Simulation summary

## MoNbN2 (P-3m1, #164), at a pressure of 15 GPa
PBEsol results
density of states within about 0.2 eV of the Fermi level: 0.333 states/eV per atom

## Mg5Pb (R32), on the lattice of Mg5Au
r2SCAN results
density of states within about 0.2 eV of the Fermi level: 0.381 states/eV per atom

## TiVS3Se (P3m1)
PBE+D3(BJ) results
density of states within about 0.2 eV of the Fermi level: 0.372 states/eV per atom
spin polarisation near the Fermi level: -42.86 %
largest spin moment on one atom: 0.739 μB

## β-Nb2N
PBE results
density of states within about 0.2 eV of the Fermi level: 0.392 states/eV per atom

## NiCoSi4 (R-3m, #166), ε_biax = +1% in the (10-10) plane
PBEsol results
density of states within about 0.2 eV of the Fermi level: 0.182 states/eV per atom
energy relative to the unstrained cell: 2.428 meV/atom
mean in-plane stress, positive in tension: 3.004 GPa

## A-type Eu2O3 (P-3m1, #164)
PBEsol results
density of states within about 0.2 eV of the Fermi level: 1.636 states/eV per atom
spin polarisation near the Fermi level: 100 %
largest spin moment on one atom: 6.046 μB

## HfVSSe3 (P3m1, #156), uniaxial strain ε = +2% along [11-20]
RPBE results
density of states within about 0.2 eV of the Fermi level: 0.323 states/eV per atom
spin polarisation near the Fermi level: 71.36 %
largest spin moment on one atom: 1.213 μB

## Ag2Li (P6/mmm, #191)
PBE results
density of states within about 0.2 eV of the Fermi level: 0.292 states/eV per atom
mean Fermi velocity: 11.06 10⁵ m/s

## Al4NiPt3 (R3, #146), ε_biax = +2.4% in the (0001) plane
rSCAN results
remark: doubtful
density of states within about 0.2 eV of the Fermi level: 0.193 states/eV per atom

## AgS (C2/c, #15), ε_biax = -1.6% in the (001) plane
LDA results
density of states within about 0.2 eV of the Fermi level: 0.393 states/eV per atom
mean Fermi velocity: 5.777 10⁵ m/s
energy relative to the unstrained cell: 1.938 meV/atom
mean in-plane stress, positive in tension: -0.989 GPa

## ReNbS2Se2 (P3m1, #156)
revPBE results
density of states within about 0.2 eV of the Fermi level: 0.789 states/eV per atom

## CsCl-type NiSi
PBEsol results
density of states within about 0.2 eV of the Fermi level: 0.311 states/eV per atom
mean Fermi velocity: 6.869 10⁵ m/s

## α-Ta, at a pressure of 20 GPa
LDA results
density of states within about 0.2 eV of the Fermi level: 1.162 states/eV per atom
mean Fermi velocity: 7.014 10⁵ m/s
Drude plasma energy (mean over directions): 10.33 eV
resistivity times mean free path, ρλ (mean over directions): 3.698 10⁻¹⁶ Ω m²
measured: Ta (Im-3m) at ambient pressure: plasma energy = 7.2 eV (295 K, Drude fit)

## ZrSi (P63/mmc)
LDA results
remark: doubtful: the k-mesh, or the interpolation on it, may be too coarse
density of states within about 0.2 eV of the Fermi level: 0.361 states/eV per atom
mean Fermi velocity: 4.030 10⁵ m/s

## NiMnCoFe (Pmmm, #47)
PBEsol results
density of states within about 0.2 eV of the Fermi level: 1.399 states/eV per atom
spin polarisation near the Fermi level: 37.75 %
largest spin moment on one atom: 1.649 μB

## Pd6FeMn (Fm-3m, #225)
PBE results
density of states within about 0.2 eV of the Fermi level: 0.804 states/eV per atom
spin polarisation near the Fermi level: -24.95 %
shear modulus (Hill average): 63.84 GPa
Young's modulus (Hill average): 169.1 GPa
elastic constant C11: 210.3 GPa
elastic constant C12: 136.1 GPa

## MoCo (P-6m2, #187)
PBE results
density of states within about 0.2 eV of the Fermi level: 1.134 states/eV per atom
mean Fermi velocity: 3.512 10⁵ m/s
spin polarisation near the Fermi level: -17.24 %
largest spin moment on one atom: 0.548 μB

## PdCo2Si6 (P-3m1, #164)
PBE results
density of states within about 0.2 eV of the Fermi level: 0.250 states/eV per atom

## Al2Nb5C3 (R-3m, #166), ε_biax = +1.5% in the (0001) plane
PBEsol results
density of states within about 0.2 eV of the Fermi level: 0.338 states/eV per atom
mean in-plane stress, positive in tension: 5.370 GPa

## HfSi (Cmmm, #65)
PBEsol results
density of states within about 0.2 eV of the Fermi level: 0.426 states/eV per atom

## ordered FeSe0.5Te0.5, 2D slab
r2SCAN results
remark: doubtful
density of states within about 0.2 eV of the Fermi level: 0.792 states/eV per atom
spin polarisation near the Fermi level: -47.58 %

## GaBAsSb (P3m1, #156)
RPBE results
density of states within about 0.2 eV of the Fermi level: 0.405 states/eV per atom
mean Fermi velocity: 8.415 10⁵ m/s

## VBaO2S (Pmm2, #25), uniaxial [010] strain of +2.25%, laterally clamped
PBE results
density of states within about 0.2 eV of the Fermi level: 0.428 states/eV per atom
spin polarisation near the Fermi level: 89.34 %
largest spin moment on one atom: 0.925 μB
uniaxial stress, positive in tension: 2.269 GPa

## NbWSe3Te (P3m1, #156), ε_biax = +3% in the (0001) plane
LDA results
density of states within about 0.2 eV of the Fermi level: 0.520 states/eV per atom

## IrRhPt6 (P-6m2), -3.6% biaxial strain in the (0001) plane, other dimensions held
PBEsol results
density of states within about 0.2 eV of the Fermi level: 1.517 states/eV per atom
energy relative to the unstrained cell: 95.79 meV/atom
mean in-plane stress, positive in tension: -32.58 GPa

## NiRuTa2Si2 (R-3m, #166), lattice fixed to that of Hf2RuNiSi2
PBEsol results
density of states within about 0.2 eV of the Fermi level: 0.471 states/eV per atom

## Ta2Si3C5 (P3m1, #156), uniaxial strain ε = +1.5% along [0001]
LAK results
density of states within about 0.2 eV of the Fermi level: 0.183 states/eV per atom

## AgCu2Au (P3m1), +2.4% biaxial strain in the (10-10) plane, other dimensions held
PW91 results
density of states within about 0.2 eV of the Fermi level: 0.296 states/eV per atom
mean Fermi velocity: 11.16 10⁵ m/s

## MoTaS4 (P-6m2, #187), ε_biax = +2% in the (0001) plane
LDA results
density of states within about 0.2 eV of the Fermi level: 0.408 states/eV per atom

## IrPtSi2 (Pmn21), +0.5% uniaxial strain along [100]
PBE results
density of states within about 0.2 eV of the Fermi level: 0.134 states/eV per atom
energy relative to the unstrained cell: 0.247 meV/atom
uniaxial stress, positive in tension: 1.053 GPa

## ordered Hf0.4Zr0.6N (I4/mmm, #139)
rSCAN results
density of states within about 0.2 eV of the Fermi level: 0.309 states/eV per atom

## Sr2CrSnO6 (Fm-3m)
LDA+U results
density of states within about 0.2 eV of the Fermi level: 0.578 states/eV per atom
largest spin moment on one atom: 2.435 μB